Calculated properties

monoclinic Si5Ge4Sn (#8) / HSE06 hybrid DFT / calculated largest spacing between adjacent energy levels near the Fermi level: 0.784 eV / calculated energy gap between occupied and unoccupied states: 0.784 eV
rhombohedral Cd8SSeTe6 (#160), neutral Cd self-interstitial (Cd_i), 48-atom cell / r2SCAN meta-GGA / calculated largest spacing between adjacent energy levels near the Fermi level: 0.274 eV / calculated energy gap between occupied and unoccupied states: 0.157 eV
monoclinic Li4Ca2MgSi2N6 (#12) / vdW-DF-cx / calculated largest spacing between adjacent energy levels near the Fermi level: 3.259 eV / calculated energy gap between occupied and unoccupied states: 3.259 eV
Cd3ZnS2Se2 (Cmm2), P substituting for Se, 1 in 8 / r2SCAN meta-GGA / calculated largest spacing between adjacent energy levels near the Fermi level: 1.237 eV / calculated energy gap between occupied and unoccupied states: 0.000 eV
cubic barium tin oxide (#221) / HSE06 hybrid DFT / calculated largest spacing between adjacent energy levels near the Fermi level: 2.605 eV / calculated energy gap between occupied and unoccupied states: 2.605 eV [experimental value: band gap 2.95 eV (cubic perovskite, single crystal, optical transmission)]
tetragonal Ge2Si5 (#119) / DD-RSH-CAM / calculated largest spacing between adjacent energy levels near the Fermi level: 0.891 eV / calculated energy gap between occupied and unoccupied states: 0.891 eV
tetragonal Al2S2Se (#109), neutral S vacancy (V_S), 40-atom cell / HSE06 hybrid DFT / calculated largest spacing between adjacent energy levels near the Fermi level: 2.880 eV / calculated energy gap between occupied and unoccupied states: 2.880 eV
BaAgSbSe3 (P21/m), Mg substituting for Sb, 1 in 4 / DFT (PBEsol) / calculated largest spacing between adjacent energy levels near the Fermi level: 1.058 eV / calculated energy gap between occupied and unoccupied states: 0.000 eV
monoclinic YCrO4F (#12), S dopant on an O site (S_O) (site 1 of 3), 1 in 16 / r2SCAN meta-GGA / calculated largest spacing between adjacent energy levels near the Fermi level: 1.781 eV / calculated energy gap between occupied and unoccupied states: 1.781 eV
trigonal Hg2Zn4SeTe5 (#156), Au dopant on a Zn site (Au_Zn) (site 1 of 4), 1 in 12 / r2SCAN meta-GGA (remark: doubtful) / calculated largest spacing between adjacent energy levels near the Fermi level: 0.239 eV
triclinic InGa7As2Sb6 (#1), neutral Ga vacancy (V_Ga) (site 6 of 7), 32-atom cell / r2SCAN meta-GGA / calculated largest spacing between adjacent energy levels near the Fermi level: 0.368 eV / calculated energy gap between occupied and unoccupied states: 0.000 eV
trigonal In2Al4P3As3 (#156), Ge dopant on a P site (Ge_P) (site 3 of 3), 1 in 12 / HSE06 hybrid DFT / calculated largest spacing between adjacent energy levels near the Fermi level: 1.742 eV / calculated energy gap between occupied and unoccupied states: 0.000 eV
orthorhombic InGa2AlAs4 (#38), Zn dopant on an Al site (Zn_Al), 1 in 4 / HSE06 hybrid DFT / calculated largest spacing between adjacent energy levels near the Fermi level: 1.122 eV / calculated energy gap between occupied and unoccupied states: 0.000 eV
Cs2GeCl5Br (I4mm) / PBEsol+D3(BJ) / calculated largest spacing between adjacent energy levels near the Fermi level: 2.780 eV / calculated energy gap between occupied and unoccupied states: 1.772 eV
chalcopyrite copper gallium disulfide / AM05 / calculated largest spacing between adjacent energy levels near the Fermi level: 0.886 eV / calculated energy gap between occupied and unoccupied states: 0.886 eV [experimental value: band gap 2.4 eV (chalcopyrite)]
monoclinic HfSnPt2Se8 (#10), Cr dopant on a Pt site (Cr_Pt) (site 2 of 2), 1 in 4 / rMS-RPBEl (remark: doubtful: the moment doesn't fit the electron count, so bands are partly filled on this k-mesh) / calculated largest spacing between adjacent energy levels near the Fermi level: 0.342 eV / calculated energy gap between occupied and unoccupied states: 0.000 eV
tetragonal Mg2CdZnO4 (#115) / HSE06 hybrid DFT / calculated largest spacing between adjacent energy levels near the Fermi level: 2.924 eV / calculated energy gap between occupied and unoccupied states: 2.924 eV
monoclinic CsC2N5 (#15), B dopant on a C site (B_C) (2-fold site), 1 in 8 / HSE06 hybrid DFT (remark: doubtful: it relaxed to a cell whose proportions differ from the given one's by over 8%) / calculated largest spacing between adjacent energy levels near the Fermi level: 3.450 eV / calculated energy gap between occupied and unoccupied states: 2.374 eV / M_tot per cell: 1 Bohr magnetons / max. atomic spin moment ms: 0.373 Bohr magnetons
alpha-silver gallate (#166), Cr dopant on a Ga site (Cr_Ga), 14.3% Cr / HLE16 / calculated largest spacing between adjacent energy levels near the Fermi level: 1.567 eV / calculated energy gap between occupied and unoccupied states: 1.567 eV [experimental value: undoped AgGaO2 (3-layer polytype, R-3m): band gap 2.5 eV (powder, diffuse reflectance)]
orthorhombic In7P6As (#44), Ge dopant on an In site (Ge_In) (site 3 of 4), 1 in 14 / HSE06 hybrid DFT / calculated largest spacing between adjacent energy levels near the Fermi level: 0.894 eV / calculated energy gap between occupied and unoccupied states: 0.000 eV
tetragonal CsK4CuO2Se (#123), As dopant on an O site (As_O), 1 in 8 / HSE06+SOC (remark: doubtful) / calculated largest spacing between adjacent energy levels near the Fermi level: 1.033 eV
monoclinic MgCdZnSe3 (#8) / r2SCAN+rVV10 / calculated largest spacing between adjacent energy levels near the Fermi level: 1.910 eV / calculated energy gap between occupied and unoccupied states: 1.910 eV
triclinic Pb2Ti3O8 (#2), Ga dopant on a Pb site (Ga_Pb), 1 in 4 / M06-SX (remark: doubtful) / calculated largest spacing between adjacent energy levels near the Fermi level: 1.952 eV
HgGa2S2Se2 (P1), Cd substituting for Hg, 1 in 5 / BEEF-vdW / calculated largest spacing between adjacent energy levels near the Fermi level: 1.441 eV / calculated energy gap between occupied and unoccupied states: 1.441 eV
orthorhombic Mg4STe3 (#31), Se dopant on a S site (Se_S), 1 in 4 / DFT (PBEsol) / calculated largest spacing between adjacent energy levels near the Fermi level: 2.357 eV / calculated energy gap between occupied and unoccupied states: 2.357 eV
rhombohedral tetrapotassium cadmium hexachloride (#167), neutral Cd on the K site (Cd_K) (8-fold site), 44-atom cell / DFT (PBEsol) / calculated largest spacing between adjacent energy levels near the Fermi level: 2.260 eV / calculated energy gap between occupied and unoccupied states: 0.354 eV
orthorhombic Cs2PtCl2Br2 (#25), Te dopant on a Br site (Te_Br), 1 in 8 / HSE06 hybrid DFT / calculated largest spacing between adjacent energy levels near the Fermi level: 1.236 eV / calculated energy gap between occupied and unoccupied states: 1.125 eV / M_tot per cell: 1 Bohr magnetons / max. atomic spin moment ms: 0.363 Bohr magnetons
monoclinic CsNbP2O8 (#12) / DFT (PBEsol) / calculated largest spacing between adjacent energy levels near the Fermi level: 2.800 eV / calculated energy gap between occupied and unoccupied states: 2.800 eV
Cd7ZnS5Se3 (P3m1), As substituting for Se (site 1 of 3), 1 in 9 / DFT (PBEsol) / calculated largest spacing between adjacent energy levels near the Fermi level: 0.323 eV / calculated energy gap between occupied and unoccupied states: 0.000 eV
WMo2Se2Te4 (P-6m2), Bi substituting for Te (site 2 of 2), 1 in 16 / HSE06 hybrid DFT (remark: doubtful: a missing or small moment may come from starting with too little spin, or none) / calculated largest spacing between adjacent energy levels near the Fermi level: 0.261 eV / calculated energy gap between occupied and unoccupied states: 0.000 eV / M_tot per cell: 0.000 Bohr magnetons / max. atomic spin moment ms: 0.000 Bohr magnetons
tetradymite-type Sb2SeTe2 (#166) / HSE06 hybrid DFT / calculated largest spacing between adjacent energy levels near the Fermi level: 0.467 eV / calculated energy gap between occupied and unoccupied states: 0.467 eV [experimental value: band gap 0.34 eV (296 K, optical transmission)]
hexagonal Ca3InN3 (#176), neutral In vacancy (V_In), 28-atom cell / HSE06 hybrid DFT (remark: doubtful) / calculated largest spacing between adjacent energy levels near the Fermi level: 0.833 eV